Simulation summary

We ran GW (G0W0 from PBE) on t-hafnium oxide and found that its calculated smallest direct gap is 6.424 eV. As measured, HfO2 (monoclinic, P21/c) has a smallest direct gap of 5.61 eV (powder, 300 K, diffuse reflectance).
When BaCaMg4P4 [P2/m] (on the lattice of BaCaMg4As4) is calculated with hybrid DFT (HSE06), the calculated smallest direct gap is 2.012 eV.
When HfZrO4 [P21/m] (-1.5% biaxial strain in the (010) plane) is calculated with DFT (PBE), the calculated smallest direct gap is 4.274 eV.
We ran DFT (PBEsol) on BaAl2SnO6 [I-42m] and found that its calculated smallest direct gap is 0.835 eV.
When ordered Ge<sub>0.25</sub>Si<sub>0.75</sub> [Pm] (-3% isotropic strain within the (001) plane) is calculated with GLLB-SC, the calculated smallest direct gap is 0.492 eV.
When MgCdZn2O4 [Cm] (+1.5% uniaxial strain along [010]) is calculated with DFT (PBEsol), the calculated smallest direct gap is 0.818 eV.
When defect stannite ZnIn2Se4 [I-42m] is calculated with DFT (PBEsol), the calculated smallest direct gap is 0.741 eV. Experiment gives ZnIn2Se4 (I-42m) a band gap of 1.82 eV (film, 293 K, optical absorption).
We ran r2SCAN0 on magnesium phosphide (Mg<sub>3</sub>P<sub>2</sub>) [P-3m1] and found that its calculated smallest direct gap is 3.690 eV. Experimentally, Mg3P2 (Ia-3) has a band gap of 1.6 eV (approximate value).
We ran hybrid DFT (HSE06) on GaAl<sub>2</sub>BN<sub>4</sub> [P3m1] and found that its calculated smallest direct gap is 4.641 eV.
We ran PBE0@PBE on antimony trisulfide (Sb<sub>2</sub>S<sub>3</sub>) [C2/m] (-1.5% uniaxial strain parallel to [100]) and found that its calculated smallest direct gap is 2.124 eV. Experimentally, unstrained Sb2S3 (Pnma) has a smallest direct gap of 1.72 eV (single crystal, optical absorption).
We ran DFT (PBE) on SnGe2O6 [C222] and found that its calculated smallest direct gap is 2.650 eV.
When γ-bismuth stannate is calculated with DFT (PBEsol), the calculated smallest direct gap is 2.919 eV.